| Formula | Symmetry | Method | Result | experiment |
|---|---|---|---|---|
| B2 AlNi | Pm-3m | PET-OMAD-S (machine-learned potential) | Poisson's ratio (Hill) 0.325; longitudinal wave speed c<sub>L</sub> in a polycrystal 6.262 km/s; transverse elastic wave velocity in the polycrystal 3.186 km/s; θ<sub>D</sub> from elastic constants 467.8 K | Poisson's ratio 0.318 (ultrasonic pulse-echo) |
| Al | - | RPBE | volume 17 Å^3/atom | volume 16.60 Å³/atom (diffraction) |